Computed values

Formula & Symmetry & System & Method & Remark & Result & lab value \\
\hline
MgAlInSiO6 & R3 & - & HSE06 & - & V/N 10 Å³ per atom & - \\
Gd2CuO4 & I4/mmm & -1.6% uniaxial strain along [100] & MACE-MPA-0 (machine-learned potential) & - & V/N 13 Å³ per atom & unstrained Gd2CuO4 (I4/mmm): volume = 12.85 Å³/atom (diffraction) \\
SnMn$_{2}$SeS$_{2}$ & C2/m & - & PBEsol & not the ground state; without LO-TO splitting & maximum zone-center phonon frequency (no LO-TO splitting) 338 cm^-1 & - \\
Al$_{2}$SeSCl$_{2}$ & Pm & - & PBEsol+D3(BJ) & doubtful & electron effective mass 0.36 mₑ & - \\
Fe$_{3}$Co$_{3}$Pt$_{2}$ & Pmm2 & - & HSE06 & - & magnetic moment 2.0 Bohr magnetons per atom & - \\
MnFe$_{4}$ & C2/m & +1.2% isotropic strain within the (001) plane & PBEsol+DMFT & - & largest persistent d-electron local moment in the paramagnet 1.930 μB; max. instantaneous d moment 2.682 μB & - \\
CrAl & P4/nmm & - & MACE-MPA-0 (machine-learned potential) & - & ΔE$_{f}$ -0.1 eV/atom & - \\
PbAl$_{2}$S$_{4}$ & I422 & - & HSE06 & - & theoretical lowest direct band-gap energy E$_{dir}$ 3.247 eV & - \\
AgGaClBr$_{3}$ & P1 & - & PBEsol & doubtful & m$_{h}$* (harmonic average over directions) 2.508 mₑ & - \\
Y$_{2}$RuNiGe$_{4}$ & Amm2 & - & HISS & - & V/N 18 Å³ per atom & - \\
Cu$_{3}$As & Pm$\bar{3}$m & - & PBEsol+D3(BJ) & - & V/N 22 Å³ per atom & Cu3As (P-3c1): volume = 13.48 Å³/atom (diffraction) \\
TiPdNiAl & P$\bar{6}$m2 & +1% isotropic strain within the (10$\bar{1}$0) plane & r2SCAN & - & strain energy per atom 2.310 meV atom⁻¹; average in-plane normal stress (+ tensile, − compressive) 2.633 GPa & - \\